First-principles data

Calculations on PdK₂F₃Cl in Amm2 with DFT-PBEsol yield an energy of formation of -2.0 eV/atom.

Calculations on Heusler SnPd₂Hf in Fm3̄m (-1.6% biaxial strain in the (001) plane) with BEEF-vdW yield a volume of 18 Å³/atom.

Calculations on GaPtTa in F4̄3m with DFT-r2SCAN yield a lattice constant a of 6.020 Å, a density of 13.57 g/cm³, a mean distance to the nearest neighbour of 2.607 Å, a shortest distance from Pt to its first shell of neighbours of 2.607 Å and a longest distance from Pt to its first shell of neighbours of 2.607 Å.

Calculations on AgRh₂Y₃ in P4/mmm (+1.5% biaxial strain in the (001) plane, other dimensions held) with DFT-PBEsol yield a mean in-plane stress, positive in tension of 3.136 GPa.

With PET-OMat-S (machine-learned potential), we obtain for red ZnP₂ (+3% biaxial strain in the (001) plane) a volume of 21 Å³/atom. Experimentally, unstrained ZnP2 (P41212) has a volume of 19.99 Å³/atom (diffraction).

With DFT-r2SCAN, we obtain for BiAuO₄ in I4̄ (remark: doubtful: two programs disagree under PBEsol) an energy of formation of -0.4 eV/atom.

Calculations on As₄S₃O in P1 (-3% biaxial strain in the (001) plane) with N12-SX yield a calculated band gap of 1.4 eV.

With MS1, we obtain for Al₂NiRu in Fm3̄m a volume of 12 Å³/atom.

Calculations on TiSi2 in P6422 with PET-OMat-S (machine-learned potential) yield an energy of formation of -0.5 eV/atom. As measured, TiSi2 (Fddd) has a formation enthalpy of -42.9 kcal/mol (298 K).

Calculations on rhombohedral LaAlO3 in R-3c (+2.25% shear strain between [1-100] and [11-20]) with DFT-PBEsol yield a lowest optical phonon at the zone centre (negative if imaginary) of 51.75 cm⁻¹, a mean electronic relative permittivity of 4.778 and a long-wavelength refractive index (mean over directions) of 2.186. Measurements on unstrained LaAlO3 (R-3c) find a refractive index of 2 (at 1240 nm, spectroscopic ellipsometry). Measurements on unstrained LaAlO3 (perovskite, R-3c) find an electronic permittivity of 4.51 (single crystal, FTIR reflectivity with factorized TO-LO fit).

With DFT-HSE06, we obtain for Pd₃Zr in Pm3̄m a density of states within about 0.2 eV of the Fermi level of 0.291 states/eV per atom and a mean Fermi velocity of 3.125 10⁵ m/s.

With rSCAN, we obtain for Al4P3As in P-4m2 (-1% biaxial strain in the (001) plane) an energy relative to the unstrained cell of 1.846 meV/atom and a mean in-plane stress, positive in tension of -1.394 GPa.

With BEEF-vdW, we obtain for Rb2SbF5 in Cmcm (remark: doubtful: it includes the strain energy of another functional's geometry) an energy of formation of -2.8 eV/atom.

With DFT-HSE06, we obtain for AlGa₂N₂As in P3m1 (at 6 GPa) a calculated band gap of 0.0 eV.

Calculations on PdNiReSe₆ in P312 with rVV10 yield a lowest optical phonon at the zone centre (negative if imaginary) of -63.86 cm⁻¹.

Calculations on Sr2CdBi2 in Cmc21 with evGW0@r²SCAN yield a calculated band gap of 0.4 eV.

Calculations on AgZn₂BaSi in I4mm (on the lattice of BaMg2AgSi) with DFT-r2SCAN yield a mean distance to the nearest neighbour of 2.865 Å and a mean distance from the Zn site to its 4 nearest neighbours of 2.716 Å.

With EAM (force field), we obtain for Ag₂Ti in P4/nmm a lowest optical phonon at the zone centre (negative if imaginary) of 58.58 cm⁻¹.

With DFT-HSE06, we obtain for MgPdGa in I4mm a calculated band gap of 0.0 eV.

Calculations on Mn₂YSiP in I4mm with DFT-r2SCAN yield an energy of formation of -0.8 eV/atom.

With DFT (LDA), we obtain for ZnSe (-1.5% uniaxial strain along [001]) an energy relative to the unstrained cell of 0.809 meV/atom and a uniaxial stress, positive in tension of -0.770 GPa.

Calculations on K3Bi3TeS2Se3 in Cm with DFT-PBEsol (remark: doubtful: two programs disagree under PBEsol) yield a hole mass (harmonic mean over directions) of 0.828 m_e.

Calculations on Sn₂PbZnTe₄ in P2/m with r²SCAN-L yield a density of states within about 0.2 eV of the Fermi level of 0.171 states/eV per atom.

With DFT-r2SCAN, we obtain for MgCd2Sn in P4/mmm (on the lattice of MgAg2Sn) a resistivity times mean free path, ρλ (in the basal plane) of 9.255 10⁻¹⁶ Ω m² and a resistivity times mean free path, ρλ (along c) of 8.132 10⁻¹⁶ Ω m².

Calculations on ZnGaInO₄ in R3m (-3% uniaxial strain along [11-20]) with optB88-vdW yield an energy relative to the unstrained cell of 5.362 meV/atom and a uniaxial stress, positive in tension of -4.732 GPa.

Calculations on BiNa₂AgBr₆ in R3 with DFT-PBEsol yield a mean electron mass of 0.73 m_e.

With HSE06+D3(BJ), we obtain for ZrTaSnS6 in P3m1 (at 3 GPa) a volume of 19 Å³/atom.

With DFT-PBEsol, we obtain for RuTa₂Ti in Immm an energy of formation of -0.3 eV/atom.

With DFT-PBEsol, we obtain for Sn₃SeS₅ in P3m1 a calculated band gap of 0.8 eV.

Calculations on InMgTlI₂Br₄ in C2 with DFT (LDA) (remark: doubtful: it relaxed to a cell whose proportions differ from the given one's by over 8%) yield a volume of 32 Å³/atom.

With HISS, we obtain for TiHfCN in I4₁md a volume of 11 Å³/atom.

With r²SCAN+rVV10, we obtain for Bi₃Pd₂Fe₂Zr₄Sb in C2 (on the lattice of Zr4Fe2Ni2Bi3Sb) a calculated smallest direct gap of 1.164 eV.